Simulation summary

[HISS+SOC] BaPdAgZn [R3m]: D(E) averaged from about 0.2 eV below to about 0.2 eV above EF = 0.383 states/eV per atom, mean Fermi velocity ⟨vF⟩ = 6.214 10⁵ m/s
[PET-OMAD-S (machine-learned potential)] YSc₂InN₄ [I4/mmm]: elastic stiffness constant C44 = 117.1 GPa, Poisson's ratio (Hill) = 0.237, longitudinal sound speed in the polycrystalline material = 7.589 km s⁻¹, transverse elastic wave velocity in the polycrystal = 4.457 km s⁻¹, ΘD (elastic) = 636.2 K
[r²SCAN+D3(BJ)-ATM] lutetium fluoride [Pm3̄m], R3̄c starting geometry: static relative permittivity = 6.1; vs measured: LuF3 (Pnma): static permittivity 9.093 (along a, 295 K, polarized infrared reflectance)
[r2SCAN meta-GGA] YSc2In3N6 [P3m1]: me* = 0.56 mₑ
[HSE06+D3(BJ)] 1T-hafnium disulfide [P3̄m1], +1.2% strain applied along the [11̄00] axis: theoretical electronic band gap = 1.84 eV; vs measured: unstrained HfS2 (P-3m1): band gap 1.96 eV
[HSE06 hybrid DFT] MgZnGeSe₄ [I4̄]: theoretical smallest direct gap = 2.886 eV
[PET-OMat-S (machine-learned potential)] Ca₄La₄IrRu [I4/mmm], (001) in-plane biaxial strain of +1%: elastic strain energy = 1.862 meV atom⁻¹, half-trace of the in-plane stress tensor (compression negative) = 0.813 GPa
[PET-MAD-S 1.6 (machine-learned potential)] SrCdSi [P6₃/mmc]: mean atomic volume = 26.5 Å3/atom
[MACE-MPA-0 (machine-learned potential)] ZrCu₂Ga₂ [I4/mmm]: ΔHf = -0.33 eV per atom
[PET-OMAD-S+D3(BJ) (machine-learned potential)] Rb₄SSe [R3̄m]: elastic stiffness constant C44 = 7.86 GPa, Poisson's ratio (Hill) = 0.343, longitudinal sound speed in the polycrystalline material = 2.879 km s⁻¹, transverse elastic wave velocity in the polycrystal = 1.409 km s⁻¹, ΘD (elastic) = 140.8 K
[HSE06 hybrid DFT] L10 CoPt [P4/mmm] (remark: doubtful: the cell isn't fully relaxed): mean atomic volume = 14.2 Å3/atom; vs measured: volume 13.34 Å³/atom (diffraction)
[HSE06 hybrid DFT] chalcopyrite ZnSiSb₂, (100) in-plane biaxial strain of -0.5%: mean atomic volume = 27.4 Å3/atom
[DFT (PBEsol)] Rb₂K₂SeS [Pmn2₁], (010) in-plane biaxial strain of +1%: static relative permittivity = 9.1
[DFT-LDA] MgZnSe2 [R3m] (remark: doubtful: it includes the strain energy of another functional's geometry): ΔHf = -0.92 eV per atom
[HISS] Ta₃NbW₂C₃ [P3m1]: theoretical electronic band gap = 0.00 eV
[r2SCAN meta-GGA] LiMoOsGa [F-43m], on the lattice of LiMoOsAl: lowest Γ-point phonon frequency excluding acoustic modes (imaginary reported as negative) = 177.4 cm-1
[DFT (PBEsol)] Ag₅In [P6̄2m]: lowest Γ-point phonon frequency excluding acoustic modes (imaginary reported as negative) = 69.83 cm-1
[PBEsol+DMFT] Ni₃SnN [Pm3̄m], (111) in-plane biaxial strain of +3%: theoretical electronic band gap = 0.00 eV
[SevenNet-0 (machine-learned potential)] Ba2ZnSi [Amm2] (remark: without LO-TO splitting): maximum zone-center phonon frequency (no LO-TO splitting) = 215 cm-1
[DFT-LDA] BaSrAsI [R3m], (112̄0) in-plane biaxial strain of +1.6%: elastic strain energy = 3.231 meV atom⁻¹, half-trace of the in-plane stress tensor (compression negative) = 0.894 GPa
[r2SCAN meta-GGA] BiMoN₃ [Cmcm] (remark: doubtful: two programs disagree under PBEsol): ΔHf = 0.14 eV per atom
[r2SCAN meta-GGA] Ti₃GaC [Pm3̄m]: mean atomic volume = 14.3 Å3/atom
[rMS-RPBEl] Ba₂TaNbO₆ [Fm3̄m]: ΔHf = -2.71 eV per atom
[DFT-LDA] Ge2Se [P21/m]: mean atomic volume = 23.6 Å3/atom
[DFT (PBEsol)] Zr₂Nb [Cmcm] (remark: doubtful): electron-phonon resistivity at 300 K = 82.7 micro-ohm cm
[rVV10] ZrTiSe₂Te₂ [P3m1], -0.5% strain applied along the [112̄0] axis: theoretical electronic band gap = 0.00 eV
[Hartree-Fock] Cs₃InCl₆ [R3̄]: polycrystalline shear modulus in the Voigt-Reuss-Hill approximation = 2.95 GPa, aggregate Young's modulus Y (VRH) = 8.16 GPa, elastic stiffness constant C11 = 19.21 GPa, elastic stiffness constant C12 = 10.08 GPa, elastic stiffness constant C13 = 7.30 GPa, elastic stiffness constant C33 = 17.14 GPa
[GLLB-SC] RbMgSbI6 [P312]: theoretical electronic band gap = 4.05 eV
[WC] TaAl [Cmmm]: D(E) averaged from about 0.2 eV below to about 0.2 eV above EF = 0.361 states/eV per atom, mean Fermi velocity ⟨vF⟩ = 5.725 10⁵ m/s, direction-averaged ωp = 5.090 eV, orientationally averaged ρλ figure of merit = 13.98 10⁻¹⁶ Ω m²
[DFT-LDA] BaMgTe₂ [R3̄m]: mean atomic volume = 32.6 Å3/atom
[r2SCAN meta-GGA] TiAgZn [P6̄m2] (remark: without LO-TO splitting): maximum zone-center phonon frequency (no LO-TO splitting) = 205 cm-1
[HSE12] LaSc₃S₄ [Pm3̄m], +1.5% equibiaxial strain in (001), other strain components zero: lowest Γ-point phonon frequency excluding acoustic modes (imaginary reported as negative) = 89.76 cm-1